Calculated properties

When NaTaO3 (space group P4/mbm) (at 8 GPa) is calculated with PET-OMAD-S (machine-learned potential), the volume is 11.3 Å³/atom. Experimentally, NaTaO3 (Pnma) at ambient pressure has a volume of 11.74 Å³/atom (diffraction).